At the HSE06@PBE level, willemite-II Si<sub>3</sub>N<sub>4</sub> [I-43d, #220] shows a calculated bandgap energy of 5.5 eV. As measured, Si3N4 (amorphous) has a band gap of 5.0 eV (approximate value).
At the SCAN level, ZrIr<sub>2</sub> [Fd-3m, #227] (remark: doubtful: it includes the strain energy of another functional's geometry) shows a formation enthalpy of -0.9 eV per atom.
At the PBEsol level, α-NiS [P6<sub>3</sub>/mmc, #194] (started as P63mc) shows a mean density of states in a window of roughly ±0.2 eV centred on E<sub>F</sub> of 0.661 states/eV per atom and a ⟨v<sub>F</sub>⟩ of 3.348 10⁵ m/s.
At the LDA level, hexagonal Mg2Ni [P6222] (+2.4% biaxial strain in the (10-10) plane, other dimensions held) shows a mean density of states in a window of roughly ±0.4 eV centred on E<sub>F</sub> of 0.522 states/eV per atom.
At the SevenNet-0 (machine-learned potential) level, CaPd<sub>5</sub> [P6/mmm, #191] (+1.6% biaxial strain in the (0001) plane, other dimensions held) shows a strain energy E<sub>s</sub> of 6.268 meV per atom and an average in-plane normal stress (+ tensile, − compressive) of 3.261 GPa.
According to PBEsol, Li4SrSe2I2 [P4/mmm] has a calculated smallest valence-to-conduction band gap at the same k-point of 1.989 eV.
According to MACE-MPA-0+D3(BJ) (machine-learned potential), orthorhombic ZnSiN2 [Pna21] has a volume per atom of 10 A^3/atom.
According to PBE, a two-dimensional crystal of HfPtSe<sub>2</sub>Te<sub>2</sub> (remark: doubtful) has an ionization energy of 5.0 eV.
At the PET-OMAD-S (machine-learned potential) level, ZnTiBi<sub>2</sub> [P3m1, #156] (-1.2% biaxial strain in the (0001) plane) shows a volume per atom of 27 A^3/atom.
At the PBE level, Zr<sub>2</sub>PtNiSn<sub>2</sub> [R3m, #160] (+3% uniaxial strain along [1-100]) shows a volume per atom of 21 A^3/atom.
According to PBE0@PBE, Sr<sub>2</sub>WO<sub>5</sub> [Pnma, #62] (+3% biaxial strain in the (001) plane) has a calculated bandgap energy of 5.3 eV. As measured, unstrained Sr2WO5 (Pna21) has a band gap of 4.0 eV (powder, UV-vis diffuse reflectance).
According to PBE, Hf5Al2C3 [R-3m] (at 8 GPa) has an a-axis lattice constant of 3.234 angstrom, a c-axis length of 50.19 angstrom, a ρ<sub>calc</sub> of 10.76 g/cm3, an average distance from each atom to its closest neighbor of 2.377 angstrom, a shortest bond length from Hf to its first coordination sphere of 2.208 angstrom and a d<sub>max</sub> from Hf to its first coordination shell of 2.318 angstrom.
At the LDA (VWN) level, WCrSb<sub>2</sub>Cl<sub>2</sub> [P-6m2, #187] shows a calculated bandgap energy of 0.0 eV.
According to PBE+U, CdFeCoO<sub>4</sub> [Imma, #74] has a volume per atom of 12 A^3/atom.
According to PBE, Heusler MnCo<sub>2</sub>Si has a mean density of states in a window of roughly ±0.2 eV centred on E<sub>F</sub> of 0.316 states/eV per atom, a ⟨v<sub>F</sub>⟩ of 4.999 10⁵ m/s, a spin polarisation of the electronic states near the Fermi level of 99.86 % and a maximum local spin moment of 2.902 μB. As measured, it has an ordered moment of 3.6 μB (L21, for Mn).
According to SCAN, Ru<sub>2</sub>Ge [P6<sub>3</sub>/mmc, #194] (at 4.5 GPa) has a mean density of states in a window of roughly ±0.2 eV centred on E<sub>F</sub> of 0.913 states/eV per atom, a spin polarisation of the electronic states near the Fermi level of -49.39 % and a maximum local spin moment of 1.115 μB.